Simulation summary

r2SCAN meta-GGA gives Ca2 Eu2 In2 N1 [I4<sub>1</sub>/amd] a V/N of 26 Å^3/atom.
r2SCAN meta-GGA predicts that B10 Mg5 Rh14 [Fmmm] has a V/N of 13 Å^3/atom.
HSE06 hybrid DFT predicts that Ca1 Cr2 Mg28 O32 Zn1 [Fmmm] has a V/N of 10 Å^3/atom.
optB86b-vdW predicts that BePt17O36 [P-3m1] has a V/N of 12 Å^3/atom.
r2SCAN+rVV10 predicts that O4 S1 Te1 [Cc] has a V/N of 14 Å^3/atom.
r2SCAN meta-GGA predicts that K1 O4 Pr1 Ti1 [P-42<sub>1</sub>m] has a V/N of 14 Å^3/atom.
r2SCAN meta-GGA predicts that Al1 Hf1 N1 Ti2 [Cmcm] has a V/N of 15 Å^3/atom.
r2SCAN meta-GGA predicts that HfZr2N3 [Immm] has a V/N of 12 Å^3/atom.
r2SCAN meta-GGA gives Ca3La4O9 [Cc] a V/N of 15 Å^3/atom.
r2SCAN meta-GGA gives Ag2 Sc2 Zn15 [R-3m] a V/N of 15 Å^3/atom.
r2SCAN meta-GGA predicts that Ba3 Mg1 O8 Si2 [C2/c] has a V/N of 14 Å^3/atom.
r2SCAN meta-GGA predicts that Hf2Pd3Zn [C2/m] has a V/N of 17 Å^3/atom.
DFT-LDA gives HoGeSi [Cmcm] a V/N of 19 Å^3/atom.
HSE06 hybrid DFT gives CuPt2S4 [Fd-3m] (no spin) a V/N of 18 Å^3/atom.
r2SCAN+rVV10 predicts that sulvanite Cu3NbTe4 [P-43m] has a V/N of 26 Å^3/atom.
r2SCAN+rVV10 gives Pb1 Tb2 Te4 [P2/m] a V/N of 35 Å^3/atom.
r2SCAN+rVV10 predicts that Mg3HgTe4 [P-43m] has a V/N of 34 Å^3/atom.
r2SCAN meta-GGA gives Ti3Ni7 [C2/m] a V/N of 12 Å^3/atom.
r2SCAN meta-GGA gives Ba2 O6 Sr1 U1 [P2<sub>1</sub>/c] a V/N of 17 Å^3/atom.
r2SCAN+U gives Cr1 F9 Ti2 [Cm] a V/N of 15 Å^3/atom.
r2SCAN+U gives As2 Cu1 O6 [C2/m] a V/N of 10 Å^3/atom.
r2SCAN meta-GGA predicts that In1 Nb3 [Pm-3n] has a V/N of 19 Å^3/atom. In the lab, In1 Nb3 (Pm-3n) shows a volume of 18.64 Å³/atom (diffraction).
r2SCAN meta-GGA predicts that Ho1 Pd5 Si1 [P4/mmm] has a V/N of 16 Å^3/atom.
r2SCAN meta-GGA predicts that V1 Zn2 [I4/mmm] has a V/N of 14 Å^3/atom.